Compound, Symmetry, System, Theory, Remark, Volume per atom [A^3/atom], measured
monoclinic ordered MoS1.25Se0.75, "Pm, #6", -, r2SCAN+rVV10, -, 19.5, -
tetragonal SnAl2Se, "I-42d, #122", +2% (110) biaxial strain, TM, -, 27.0, -
orthorhombic Pb4SSeTe2, "Pmm2, #25", -, hybrid DFT (HSE06), -, 31.3, -
monoclinic Tl2AgNaS2Se2, "C2, #5", -, DFT (LDA), -, 27.1, -
monoclinic Zn2MgSrSi2, "C2/m, #12", -, DFT-PBEsol, -, 19.5, -
rhombohedral CoBa2Si, "R3m, #160", -, DFT (r2SCAN), -, 33.4, -
ScGaO2Se, P4mm, -, DFT (r2SCAN), -, 15.1, -
RhGa2, I4/mcm, -, hybrid DFT (HSE06), doubtful, 16.9, -
rhombohedral Cu2PdSr, "R-3m, #166", -, DFT-PBEsol, -, 20.0, -
orthorhombic ordered MgS0.5Te0.5, "Pmn21, #31", 1.5 GPa, DFT-PBEsol, -, 26.5, -
rhombohedral Al5In2As4P3, "R3m, #160", -, PET-MAD-S 1.6 (machine-learned potential), -, 23.3, -
rhombohedral Bi2BeKCs3, "R3m, #160", -, DFT (r2SCAN), -, 50.5, -
TiRuAuSn, I-4m2, -, LAK, -, 17.3, -
orthorhombic InBiSb2Se6, "Imm2, #44", -, WC, -, 26.3, -
rhombohedral RbBrF2, "R-3m, #166", -0.75% (0001) biaxial strain, r2SCAN+D3(BJ), -, 26.4, -
tetragonal RuAl, "P4/mmm, #123", -, DFT (LDA), -, 12.9, RuAl (Pm-3m): volume 13.39 Å³/atom (diffraction)
tetragonal Al2InP2As, "I-4m2, #119", -4.5% (110) biaxial strain, GFN1-xTB (tight binding), -, 21.9, -
orthorhombic Cu2SiS2Te, "Imm2, #44", 12 GPa, DFT (LDA), -, 17.2, -
tetragonal Lu2BaAs2, "I4/mmm, #139", -, r2SCAN+SOC, -, 29.1, -
Sn2Si3Ge3, Pm, +1% uniaxial strain along [001], DFT (r2SCAN), -, 24.6, -
tetragonal Ra2SeF2, "I4/mmm, #139", -, SOGGA, -, 25.3, -
orthorhombic Sn3Co2Mn, "Cmmm, #65", -, hybrid DFT (HSE06), doubtful: it relaxed to a cell whose proportions differ from the given one's by over 8%, 19.6, -
CsClF6, R-3, +0.8% biaxial strain in the (0001) plane, r2SCAN+D3(BJ)-ATM, -, 17.1, -
CaS, P63/mmc, +1% uniaxial strain along [11-20], DFT (r2SCAN), -, 23.6, unstrained CaS (Fm-3m): volume 23.03 Å³/atom (diffraction)
Ti2HfZn, I4/mmm, -, DFT (LDA), -, 16.2, -
tetragonal BiBa4Te2I, "I4/mmm, #139", -, DFT-PBEsol, -, 42.8, -
rhombohedral Au4LiY, "R3m, #160", -, DFT (r2SCAN), -, 18.3, -
rhombohedral ReZnO3, "R-3, #148", -, GAM, -, 10.9, -
trigonal PtZrSe3Te, "P3m1, #156", -, vdW-DF2, -, 28.4, -
monoclinic Ga3Zr5HfN3, "Cm, #8", -, DFT (r2SCAN), -, 16.0, -
NiAs-type ScTe, P63/mmc, -2% biaxial strain in the (11-20) plane, HISS, -, 24.9, -
Mg2SeS, P4/mmm, 3 + 3 superlattice, PET-OMat-S (machine-learned potential), -, 19.4, -